Simulation summary

[rev-vdW-DF2] HfP₂O₆ClF (P3m1) (remark: doubtful): hole effective mass m_h* harmonically averaged over directions = 2.709 m₀
[r2SCAN] ZrAgZn₂(110) surface (Fm-3m), thickness t = 11.3 Å: mean density of states in a window of roughly ±0.2 eV centred on E_F = 0.523 states/eV per atom
[DD-RSH-CAM] baddeleyite-type TiO2 (P21/c), Na substituting for Ti, 1 in 8 (remark: doubtful): theoretical width of the largest electronic gap close to E_F = 2.502 eV [measured: undoped TiO2 (phase not stated): band gap = 3.03 eV (300 K)]
[r2SCAN] MgRuCoGe(110) surface (F-43m), thickness t = 18.8 Å: surface energy σ = 1.72 J m⁻²
[r2SCAN] ScFe₆Ge₆(10-11) surface (P6/mmm), thickness t = 3.8 Å (remark: not the ground state): average nearest-neighbor distance = 2.442 angstrom, slab thickness between the outermost nuclei = 4.605 angstrom, min. internuclear distance = 2.399 angstrom
[HSE06] SC16 GaAs (Pa-3), (001) surface, 6.9 Å film: theoretical minimum direct energy gap = 2.301 eV [measured: bulk GaAs (F-43m): band gap = 1.42 eV (298 K, direct)]
[PBEsol] ScZn₂ (P-62m): mean density of states in a window of roughly ±0.4 eV centred on E_F = 0.542 states/eV per atom
[mBEEF] CaZn(110) surface (Pm-3m), thickness t = 20.4 Å: mean density of states in a window of roughly ±0.2 eV centred on E_F = 0.695 states/eV per atom
[HSE06] Sc₂NiCu₆ (C2/m): mean density of states in a window of roughly ±0.2 eV centred on E_F = 0.306 states/eV per atom
[mBEEF] delafossite copper gallium oxide (R-3m): theoretical width of the largest electronic gap close to E_F = 1.229 eV, theoretical energy of the lowest unoccupied state relative to the highest occupied state = 1.229 eV [measured: band gap = 2.55 eV (powder, optical absorption)]
[vdW-DF2] GeSiCSn (Pmm2), boron substitutional on carbon (BC) (next to 4 Sn), site fraction 1/8: mean density of states in a window of roughly ±0.4 eV centred on E_F = 0.116 states/eV per atom
[PBEsol] Sr₄Zn (Pm-3m), neutral strontium vacancy (VSr) (12-fold site), 35 atoms/cell: mean density of states in a window of roughly ±0.4 eV centred on E_F = 1.352 states/eV per atom